Computed values

Within PBEsol+SOC, CoPt7 in Fm-3m, #225 is found to have a net spin moment of 0.40 Bohr magnetons per atom.
PdPt6Ni5 in Immm, #71 was studied in PET-OMat-S (machine-learned potential), where its heat of formation equals -0.08 eV atom⁻¹.
Within HSE06, Hf4N3 in C2/m, #12 (-3% (001) biaxial strain) is found to have a computed E_g of 0.00 eV.
AuNiSn in P-62m, #189 (+1.6% (11-20) biaxial strain) was studied in r²SCAN, where its length of lattice vector a equals 7.440 angstrom, its cell length c equals 3.254 angstrom, its mass density equals 12.21 g/cm^3, its avg. NN distance r_NN equals 2.648 angstrom, its shortest Sn–X distance (X in the first shell) equals 2.590 angstrom and its longest Sn bond length in the first coordination shell equals 3.254 angstrom.
Within r²SCAN-L, B2 RuAl in Pm-3m is found to have a DOS within ~0.2 eV of E_F of 0.801 states/eV per atom and a Fermi velocity averaged over the Fermi surface of 5.483 10⁵ m/s.
Within r²SCAN+rVV10, CoNi3GeSi3 in R3, #146 (+1.5% (0001) biaxial strain) is found to have a DOS within ~0.2 eV of E_F of 0.304 states/eV per atom, a strain energy of 4.741 meV per atom and an average in-plane stress (tensile positive) of 4.462 GPa.
Within PBEsol, Lu3GeS2 in C2/c, #15 is found to have a volume of 20.2 Å3/atom.
Experiment gives unstrained ZrSe2 (P-3m1) a smallest direct gap of 1.61 eV. Within LDA, ZrSe2 in R-3m (on the lattice of SnSe2) is found to have a computed E_g (direct) of 1.017 eV.